| Formula | Space group | Case | Method | Remark | Result | experiment |
|---|---|---|---|---|---|---|
| Pd2Au3NiIn3 | P-62m, hexagonal | under 5 GPa pressure | PBEsol+SOC | - | density of states within about 0.2 eV of the Fermi energy 0.392 states/eV per atom | - |
| CrNi4Au3 | I4/mmm | - | PET-OMat-S (machine-learned potential) | - | bulk modulus 124 GPa | - |
| Ca3SiO | Pnma | +0.5% biaxial strain in the (010) plane | PET-MAD-S 1.6 (machine-learned potential) | - | V/N 20.9 Å^3/atom | unstrained Ca3SiO (Pnma): volume 20.98 Å³/atom (diffraction) |
| Ca4ZnPb2 | R-3m, rhombohedral | - | PET-MAD-S 1.6 (machine-learned potential) | - | bulk modulus 32 GPa | - |
| C18H10Cl2O2S2 | P-1, triclinic | under 4 GPa pressure | DFT-LDA | doubtful | harmonic average of the effective mass of holes over crystal directions 2.708 m0 | - |
| cinnabar (HgS) | P3221 | - | r2SCANh | - | calculated bandgap 2.52 eV | band gap 2.0 eV (α (cinnabar, hexagonal)) |
| BeMg3TeS3 | Amm2, orthorhombic | - | PET-OMAD-S+D3(BJ) (machine-learned potential) | without LO-TO splitting | highest-frequency Γ mode without LO–TO splitting 514 cm⁻¹ | - |
| AlB2-type CrB2 | P6/mmm, hexagonal | - | DFT (PBEsol) | - | V/N 7.4 Å^3/atom | volume 7.82 Å³/atom (diffraction) |
| ordered Hf0.5Zr0.25Ti0.25O2 | Pm, monoclinic | uniaxial strain ε = +2% along [001] | PET-MAD-S 1.6 (machine-learned potential) | - | strain energy 1.037 meV per atom; stress along the uniaxial loading direction (positive for tension) 0.838 GPa | - |
| Ta4Ti3 | P6/mmm | - | HSE06 hybrid DFT | - | lowest optical phonon frequency at Γ (imaginary shown as negative) -76.40 cm⁻¹ | - |
| delafossite PtCoO2 | - | uniaxial strain ε = +3% along [0001] | DFT-LDA | - | density of states within about 0.2 eV of the Fermi energy 0.234 states/eV per atom; ⟨vF⟩ 5.120 10⁵ m/s; strain energy 15.85 meV per atom; stress along the uniaxial loading direction (positive for tension) 16.30 GPa | - |
| rock salt PbTe | - | - | MACE-MPA-0 (machine-learned potential) | - | bulk modulus 39 GPa | bulk modulus 40.1 GPa |
| ordered Zn0.6Hg0.4S0.8Te0.2 | Imm2, orthorhombic | +0.8% equibiaxial strain in (001) | HSE06 hybrid DFT | - | calculated bandgap 0.72 eV | - |
| CdSn2O3 | P4mm, tetragonal | - | HSE06+D3(BJ) | - | calculated minimum direct energy gap 1.361 eV | - |
| Sr4Ga6O12S | I-43m | - | r2SCAN meta-GGA | - | median optical transition energy E_med 9.376 eV | - |
| CoIr2In3 | P-3m1, trigonal | using the CoNi2In3 cell parameters | PBEsol+SOC | - | density of states within about 0.2 eV of the Fermi energy 0.475 states/eV per atom; maximum site-projected spin moment 0.545 μ_B; largest magnitude of the atomic orbital moment μL 0.036 μ_B | - |